When L12 Mn3Ge (Pm-3m) (+2.4% uniaxial strain along [001]) is calculated with r2SCAN meta-GGA, the lowest optical phonon at the zone centre (negative if imaginary) is 173.1 cm⁻¹.
When Ge3Se2Te (C2/c) is calculated with DFT (PBEsol), the lowest optical phonon at the zone centre (negative if imaginary) is -86.07 cm⁻¹.
We ran MACE-MPA-0 (machine-learned potential) on BeCdSSe (P3m1) and found that its elastic constant C44 is 24.53 GPa, its Poisson's ratio (Hill average) is 0.325, its longitudinal speed of sound in a polycrystal is 4.431 km/s, its transverse speed of sound in a polycrystal is 2.255 km/s and its elastic Debye temperature is 270.7 K.
We ran MACE-MPA-0 (machine-learned potential) on AgCu2Mg (I4/mmm) and found that its bulk modulus is 86 GPa.
We ran r2SCAN meta-GGA on LaPtSi (I4_1md) and found that its lowest optical phonon at the zone centre (negative if imaginary) is 68.38 cm⁻¹.
When GaMgTiZn (Pmmm) is calculated with vdW-DF-cx, the density of states within about 0.2 eV of the Fermi level is 0.456 states/eV per atom and the mean Fermi velocity is 4.321 10⁵ m/s.
We ran rev-vdW-DF2 on tungstenite (S2W) (P6_3/mmc) (at p = 6 GPa) (remark: without LO-TO splitting) and found that its highest zone-center phonon is 448 cm⁻¹. In experiments on S2W (P63/mmc), the highest zone-centre phonon is 438 cm⁻¹ (at 300 K, by infrared reflectance, on a pressed pellet).
We ran r2SCAN meta-GGA on Ba3Hf2PbO9 (P-3m1) (remark: doubtful) and found that its electron effective mass is 0.65 electron masses.
When FrI2K (R-3m) is calculated with DFT (PBEsol), the volume is 50.4 Å³ per atom.
When In2TiZn (P4/mmm) is calculated with PET-OMat-S (machine-learned potential), the formation energy is -0.11 eV per atom.
We ran r2SCAN meta-GGA on HfIn3Sc3Se8 (R-3m) and found that its formation energy is -1.42 eV per atom.
We ran r2SCAN meta-GGA on Rb2CdF2Cl2 (I4/mmm) and found that its hole mass (harmonic mean over directions) is 4.051 m_e.